Computed values

r2SCAN+rVV10 run on cubic Nb3Ni [No. 223] finished: volume = 16.2 Å³ per atom
HSE run on hexagonal HfRh6Si4 [No. 187], Ru_Rh (5-fold site), 1/18 substitution finished: substitution energy = 0.65 eV
GGA-PBEsol run on triclinic La6Bi2AsTe3 [No. 2], Pb_Bi, 1/6 substitution finished: density of states within about 0.4 eV of the Fermi level = 0.445 states/eV per atom
GGA-PBEsol run on SrTiO3 [P21/m] finished: volume = 16.2 Å³ per atom; vs expt.: SrTiO3 (Pm-3m): volume = 11.91 Å³/atom (diffraction)
GGA-PBEsol run on tetragonal ZrPd7As2 [No. 139], W_Zr, 1/5 substitution finished: density of states within about 0.4 eV of the Fermi level = 0.495 states/eV per atom
DD-RSH-CAM run on MgZn5O6 [Pm], Cu substituting for Zn (site 3 of 5), 1 in 10 (remark: doubtful) finished: computed widest gap near the Fermi level = 4.238 eV
r2SCAN+D3(BJ) run on monoclinic ordered In0.625Ga0.375S [No. 8] (remark: doubtful: it includes the strain energy of another functional's geometry) finished: energy of mixing from GaS and InS in the P63/mmc structure = 19.48 meV/atom
r2SCAN+rVV10 run on monoclinic NiSiO3 [No. 15] finished: largest spin moment on one atom = 1.721 μB
OFR2 run on rhombohedral ordered Sn0.25Ge0.75 [No. 166], Al_Ge (site 3 of 3), dopant: Al, 16.7% finished: density of states within about 0.4 eV of the Fermi level = 0.212 states/eV per atom
LDA run on YAgS2 [P3m1], Cd substituting for Ag, 1 in 9 (remark: doubtful: it includes the strain energy of another functional's geometry) finished: substitution energy = 0.71 eV
r2SCAN+D3(BJ) run on ilmenite CdSnO3 [No. 148], vanadium replacing Sn, 1/8 substitution finished: substitution energy = -1.75 eV
PET-OMat-S (machine-learned potential) run on monoclinic ordered Cs0.25Rb0.25K0.5Cl [No. 10], V_Rb[0], 32-atom cell, chemical potentials of the pure elements finished: formation energy = 3.12 eV